Task: estimate the GGA-PBEsol result for SnCdS2 [P3m1] (in the SnHgS2 lattice).
Answer: density of states within about 0.2 eV of the Fermi level 0.204 states/eV per atom

Task: estimate the r²SCAN result for TiIn4N5 [I-4m2].
Answer: density of states within about 0.2 eV of the Fermi level 0.231 states/eV per atom

Task: estimate the r²SCAN+D3(BJ) result for tantalum disulphide [R-3m] (uniaxial strain ε = -2.4% along [1-100]).
Answer: density of states within about 0.2 eV of the Fermi level 0.476 states/eV per atom, mean Fermi velocity 5.556 10⁵ m/s, energy relative to the unstrained cell 5.946 meV/atom and uniaxial stress, positive in tension -4.148 GPa

Q: What does LDA give for NbIr [P4/mmm] (uniaxial strain ε = -0.5% along [100])?
A: The density of states within about 0.2 eV of the Fermi level is 0.794 states/eV per atom, the mean Fermi velocity is 6.362 10⁵ m/s, the energy relative to the unstrained cell is 0.449 meV/atom and the uniaxial stress, positive in tension is -1.835 GPa.

Q: What does TM give for SrMgSb [I4/mmm] (in the CaMgSb lattice)?
A: The density of states within about 0.2 eV of the Fermi level is 0.289 states/eV per atom.

Task: estimate the AM05 result for ordered W0.5Mo0.5Si [P4mm].
Answer: density of states within about 0.2 eV of the Fermi level 0.299 states/eV per atom and mean Fermi velocity 4.291 10⁵ m/s

Task: estimate the GGA-PBEsol result for Ti2TaCu3 [Pmmm].
Answer: density of states within about 0.2 eV of the Fermi level 1.019 states/eV per atom and resistivity times mean free path, ρλ (mean over directions) 6.080 10⁻¹⁶ Ω m²

Task: estimate the LDA+SOC result for YRhC2 [Amm2].
Answer: density of states within about 0.2 eV of the Fermi level 0.205 states/eV per atom

Task: estimate the rVV10 result for V2MoTe6 [C2/m] (-0.75% uniaxial strain along [010]) (remark: doubtful).
Answer: density of states within about 0.2 eV of the Fermi level 0.451 states/eV per atom

Q: What does HISS+SOC give for MoGeSi [Cmmm]?
A: The density of states within about 0.2 eV of the Fermi level is 0.046 states/eV per atom.

Task: estimate the TPSS result for Mo4WRu [P4/mmm] (in the Ta4WRu lattice).
Answer: density of states within about 0.2 eV of the Fermi level 1.049 states/eV per atom

Task: estimate the HSE result for Ca2CuAl7 [P4mm].
Answer: density of states within about 0.2 eV of the Fermi level 0.200 states/eV per atom

Task: estimate the GGA-PBEsol result for MgZr2Cu [P4mm].
Answer: density of states within about 0.2 eV of the Fermi level 0.688 states/eV per atom, mean Fermi velocity 3.524 10⁵ m/s, shear modulus (Hill average) 37.87 GPa, Young's modulus (Hill average) 97.69 GPa, elastic constant C11 121.4 GPa and elastic constant C12 37.44 GPa

Q: What does HSE give for Ag5Se [P-62m]?
A: The density of states within about 0.2 eV of the Fermi level is 0.162 states/eV per atom.

Task: estimate the HSE result for CuGePAs [R3m].
Answer: density of states within about 0.2 eV of the Fermi level 0.263 states/eV per atom and mean Fermi velocity 6.820 10⁵ m/s

Q: What does LDA give for Ru2PtAl3 [Cmmm]?
A: The density of states within about 0.2 eV of the Fermi level is 0.272 states/eV per atom.

Task: estimate the r²SCAN+rVV10 result for KCo2P2 [I4/mmm].
Answer: density of states within about 0.2 eV of the Fermi level 0.380 states/eV per atom

Q: What does r²SCAN give for BaAg2Ga2 [I4/mmm]?
A: The density of states within about 0.2 eV of the Fermi level is 0.503 states/eV per atom.

Q: What does vdW-DF-cx give for ZrTe2S [P2_1/m] (in the TiTe2S lattice)?
A: The density of states within about 0.2 eV of the Fermi level is 0.203 states/eV per atom.

Task: estimate the r²SCAN+SOC result for YMnSi [P4/nmm].
Answer: density of states within about 0.2 eV of the Fermi level 0.467 states/eV per atom, largest spin moment on one atom 2.588 μB and largest orbital moment on one atom, in size 0.006 μB

Task: estimate the OFR2 result for La2Pd2PBiO2 [P4mm] (under an applied pressure of 5 GPa).
Answer: density of states within about 0.2 eV of the Fermi level 0.452 states/eV per atom

Q: What does r²SCAN give for zirconium disilicide [Cmcm] (under an applied pressure of 12 GPa)?
A: The density of states within about 0.2 eV of the Fermi level is 0.178 states/eV per atom.

Q: What does MGGAC give for LaAlPAs [P-4m2] (in the InAlPAs lattice)?
A: The density of states within about 0.2 eV of the Fermi level is 0.057 states/eV per atom.

Task: estimate the r²SCAN+D3(BJ) result for TiIn3 [I4/mmm].
Answer: density of states within about 0.2 eV of the Fermi level 0.469 states/eV per atom and mean Fermi velocity 4.812 10⁵ m/s

Task: estimate the r²SCAN+rVV10 result for Fe2Ga2S5 [P-3m1] (remark: not the ground state; doubtful: the cell isn't fully relaxed).
Answer: density of states within about 0.2 eV of the Fermi level 0.596 states/eV per atom and spin polarisation near the Fermi level -99.99 %

Task: estimate the r²SCAN-L result for SrLaCuIn [F-43m].
Answer: density of states within about 0.2 eV of the Fermi level 0.760 states/eV per atom and mean Fermi velocity 3.940 10⁵ m/s

Task: estimate the GGA-PBEsol result for alpha-elemental tantalum (uniaxial strain ε = +1.2% along [111]).
Answer: density of states within about 0.2 eV of the Fermi level 1.344 states/eV per atom, mean Fermi velocity 5.990 10⁵ m/s, Drude plasma energy (mean over directions) 9.059 eV, Drude plasma energy (in the basal plane) 9.064 eV, Drude plasma energy (along c) 9.048 eV and resistivity times mean free path, ρλ (mean over directions) 4.127 10⁻¹⁶ Ω m²
In the lab, unstrained Ta (Im-3m) shows a plasma energy of 7.2 eV (295 K, Drude fit) and a plasma energy of 6.2 eV.

Q: What does r²SCAN give for La2FeZnO6 [R-3] (under an applied pressure of 15 GPa)?
A: The density of states within about 0.2 eV of the Fermi level is 0.128 states/eV per atom, the spin polarisation near the Fermi level is 99.72 % and the largest spin moment on one atom is 3.375 μB.

Q: What does HISS+SOC give for Ag2Ni3Sn2 [R-3m]?
A: The density of states within about 0.2 eV of the Fermi level is 0.309 states/eV per atom.

Task: estimate the LDA result for Ti3NbZn2 [P4/mmm].
Answer: density of states within about 0.2 eV of the Fermi level 1.030 states/eV per atom

Q: What does AM05 give for TiNbC2 [R-3m]?
A: The density of states within about 0.2 eV of the Fermi level is 0.308 states/eV per atom and the mean Fermi velocity is 6.263 10⁵ m/s.

Task: estimate the SCAN+rVV10 result for CoNi3Cu2Sn2 [Fmmm].
Answer: density of states within about 0.2 eV of the Fermi level 0.417 states/eV per atom